* MnPbTeO6 in P312: HSE06 (remark: not the ground state) lattice constant a 5.083 Å, lattice constant c 5.479 Å; vs measured: a = 5.101, c = 5.396 Å (300 K, neutron powder diffraction)
* La3GaO6 in Cmc21, S substituting for O (site 1 of 4), 1 in 24: HSE06 lattice constant a 9.434 Å, lattice constant b 11.94 Å, lattice constant c 5.748 Å, mean distance from the doped site to its nearest neighbour 2.157 Å, change in volume per atom 2.870 %
* Rh3Ga in I4/mmm: r2SCAN lattice constant a 3.853 Å, lattice constant c 7.427 Å, density 11.40 g/cm³, mean distance to the nearest neighbour 2.676 Å, shortest distance between two atoms 2.676 Å
* TiPd₁₂Sn₃ in P4/mmm: r2SCAN lattice constant a 3.976 Å, lattice constant c 15.89 Å
* CoAg in P3̄m1: PBEsol lattice constant a 2.679 Å, lattice constant c 17.69 Å
* Pt₅Ni₃Si₈ in Pm: r2SCAN lattice constant a 5.445 Å, lattice constant b 3.496 Å, lattice constant c 11.69 Å
* CaBi₂ZrO₆ in R3, tin-on-bismuth substitution (site 2 of 2), sublattice concentration 1/8: r2SCAN lattice constant a 5.906 Å, lattice constant c 14.78 Å, mean distance from the doped site to its 6 nearest neighbours 2.321 Å, change in volume per atom -1.546 %
* CsNpAgS₃ in Cmcm: PBEsol lattice constant a 4.051 Å, lattice constant b 15.09 Å, lattice constant c 10.25 Å; vs measured: a = 4.077, b = 15.144, c = 10.441 Å (100 K, diffraction, on the paper's own axes)
* cubic BaZrO3 in Pm-3m, W substituting for Zr, 1 in 8: r2SCAN lattice constant a 4.188 Å, mean distance from the doped site to its 6 nearest neighbours 2.041 Å, change in volume per atom -1.241 %
* ZrPtGa in P6̄2m: PBEsol lattice constant a 7.099 Å, lattice constant c 3.551 Å, density 11.45 g/cm³, mean distance to the nearest neighbour 2.674 Å, mean distance from Ga to its 4 nearest neighbours 2.615 Å
* SrPdP in P213: r2SCAN lattice constant a 6.425 Å
* SnSi₃C₂Ge₂ in Fmm2: r2SCAN lattice constant a 6.436 Å, lattice constant b 7.680 Å, lattice constant c 10.62 Å
* AgPbAsS3 in P21/c: r2SCAN lattice constant a 6.046 Å, lattice constant b 12.68 Å, lattice constant c 7.413 Å, β of the conventional cell 90.13 °; vs measured: a = 5.985 Å (back-reflection Weissenberg XRD, on the paper's own axes)
* Sc₂CoSi₂ in C2/m, bismuth-on-silicon substitution (next to 1 Co, 7 Sc and 1 Si), x_Bi = 8.33%: r2SCAN lattice constant a 9.917 Å, lattice constant b 3.965 Å, lattice constant c 9.549 Å, mean distance from the doped site to its 9 nearest neighbours 2.879 Å, change in volume per atom 2.726 %
* GeSiCSn in Cm: r2SCAN lattice constant a 18.71 Å, lattice constant b 3.757 Å, lattice constant c 6.474 Å
* Sr₂PtIn₆ in P3̄m1: r2SCAN lattice constant a 6.618 Å, lattice constant c 6.215 Å, density 7.461 g/cm³, mean distance to the nearest neighbour 2.910 Å, shortest distance between two atoms 2.762 Å
* LaIr in P6₃/mmc, yttrium-on-lanthanum substitution, sublattice concentration 1/16: r2SCAN lattice constant a 4.471 Å, lattice constant c 5.759 Å, mean distance from the doped site to its 6 nearest neighbours 2.914 Å, change in volume per atom -0.634 %
* ScNiAl₅ in P4/mmm: r2SCAN lattice constant a 4.115 Å, lattice constant c 6.630 Å, density 3.529 g/cm³, mean distance to the nearest neighbour 2.564 Å, mean distance from Sc to its 12 nearest neighbours 2.882 Å
* La₃Ir₈In in Cm, silver-on-iridium substitution (site 2 of 4), sublattice concentration 1/24: r2SCAN lattice constant a 9.392 Å, lattice constant b 5.413 Å, lattice constant c 9.409 Å, mean distance from the doped site to its 6 nearest neighbours 2.800 Å, change in volume per atom 0.432 %
* Rb₂ZnP₂Se₆ in P1̄, chlorine-on-selenium substitution (site 5 of 6), sublattice concentration 1/24: PBEsol lattice constant a 7.278 Å, lattice constant b 7.872 Å, lattice constant c 12.62 Å, mean distance from the doped site to its 2 nearest neighbours 2.610 Å, change in volume per atom 0.462 %
* Rb₂CaThSe₄ in P2/m, cerium-on-thorium substitution, sublattice concentration 1/4: PBEsol lattice constant a 7.386 Å, lattice constant b 4.330 Å, lattice constant c 8.221 Å, mean distance from the doped site to its 6 nearest neighbours 2.862 Å, change in volume per atom -0.498 %
* Zr₂Mo₆S₁₅Cl in P1: r2SCAN+D3(BJ) lattice constant a 6.492 Å, lattice constant b 6.540 Å, lattice constant c 12.70 Å
* PtPbBi₆I₁₂ in R3̄, tellurium-on-iodine substitution (3-fold site), sublattice concentration 1/24: r2SCAN+D3(BJ) lattice constant a 15.95 Å, lattice constant c 11.02 Å, mean distance from the doped site to its 3 nearest neighbours 3.025 Å, change in volume per atom -1.117 %
* Zr4Ti2NbN7 in R-3m, C substituting for N (site 3 of 4), 3.57% C: r2SCAN lattice constant a 3.158 Å, lattice constant c 54.31 Å, mean distance from the doped site to its 6 nearest neighbours 2.203 Å, change in volume per atom 0.296 %